K2Pd3US6 (Fmmm): theory against experiment

### Volume
| source | value | notes |
|---|---|---|
| r2SCAN meta-GGA | 24.27 Å³/atom | calculated |
| expt. | 23.55 Å³/atom | 89 K, diffraction |